Task: estimate the r2SCAN result for monoclinic BaSrIn4O8 [Pm] (under an applied pressure of 8 GPa).
Answer: unit-cell edge length a 6.235 Å, lattice parameter b 4.234 Å, c 7.795 Å, density 6.684 g/cm^3, average nearest-neighbor distance 2.192 Å and minimum distance from O to its nearest neighbors 2.126 Å

Q: What does r2SCAN give for orthorhombic Sr2NiAuAl4 [Amm2] (biaxially strained by -2% in the (001) plane)?
A: The unit-cell edge length a is 7.167 Å, the lattice parameter b is 4.085 Å, the c is 11.75 Å, the density is 5.202 g/cm^3, the average nearest-neighbor distance is 2.628 Å and the minimum distance from Al to its nearest neighbors is 2.411 Å.

Task: estimate the r2SCAN result for tetragonal TaRu8 [I4/mmm] (uniaxially strained by -0.5% along [001]).
Answer: unit-cell edge length a 8.167 Å, c 3.796 Å, density 12.98 g/cm^3, average nearest-neighbor distance 2.645 Å, minimum distance from Ta to its nearest neighbors 2.752 Å and longest Ta bond length in the first coordination shell 2.756 Å

Q: What does HSE06 give for MgMoN2 [P63/mmc] (-0.5% uniaxial strain along [11-20])?
A: The unit-cell edge length a is 2.892 Å, the c is 10.50 Å, the density is 6.495 g/cm^3, the average nearest-neighbor distance is 2.109 Å, the minimum distance from Mg to its nearest neighbors is 2.142 Å and the longest Mg bond length in the first coordination shell is 2.147 Å.
Measurements on unstrained MgMoN2 (P63/mmc) find a = 2.911, c = 10.55 Å (298 K, diffraction).